DFT results

With HSEsol, we obtain for Cs$_{16}$Ag$_{8}$In$_{7}$BrCl$_{48}$ (I4/mmm, #139) a volume of 28.4 Å³ per atom. With r²SCAN, we obtain for Cu$_{6}$SnWS$_{8}$ (P-4m2, #115) a volume of 18.7 Å³ per atom. Experimentally, LiH2AsO4 (Pna21) has a volume of 11.31 Å³/atom (diffraction). With r2SCAN+D4, we obtain for LiH$_{2}$AsO$_{4}$ (lithium dihydrogen arsenate) (C2/m, #12) a volume of 8.4 Å³ per atom. Calculations on LiAlP2Se6 (P-31c) with r²SCAN yield a volume of 24.2 Å³ per atom. With r²SCAN, we obtain for ordered CaMgSe$_{0.5}$S$_{1.5}$ (P2/c, #13) a volume of 21.1 Å³ per atom. With r²SCAN, we obtain for Hg$_{2}$Sc$_{4}$N$_{3}$ (P-3m1, #164) a volume of 14.8 Å³ per atom. With r2SCAN+rVV10, we obtain for Co$_{5}$Ge$_{2}$Bi (P6$_{3}$/mmc, #194) a volume of 13.4 Å³ per atom. Calculations on Ta$_{6}$Au$_{5}$C$_{4}$ (P6$_{3}$/mmc, #194) with r²SCAN yield a volume of 14.6 Å³ per atom. Calculations on Ba$_{3}$Ag$_{2}$O$_{4}$Br$_{2}$ (I4/mmm, #139) with r2SCAN+rVV10 yield a volume of 20.2 Å³ per atom. With r²SCAN, we obtain for Zr$_{3}$Ge$_{2}$N$_{2}$ (R-3m, #166) a volume of 15.1 Å³ per atom. With r²SCAN, we obtain for Th$_{2}$Pa$_{2}$O$_{9}$ (P-3m1, #164) a volume of 14.1 Å³ per atom. Calculations on YMg$_{2}$Au (Cmcm, #63) with r²SCAN yield a volume of 22.8 Å³ per atom. Calculations on Ba$_{11}$Sb$_{4}$Te$_{5}$ (Cc, #9) with r2SCAN+rVV10 yield a volume of 42.1 Å³ per atom. Calculations on Ta$_{4}$BeB$_{7}$ (P6$_{3}$/mmc, #194) with r²SCAN yield a volume of 9.3 Å³ per atom. With r²SCAN, we obtain for Ca3Rh4Ge13 (Pm-3n) a volume of 18.4 Å³ per atom. Calculations on Er$_{3}$O$_{3}$SeCl (R-3m, #166) with r2SCAN+rVV10 yield a volume of 17.3 Å³ per atom.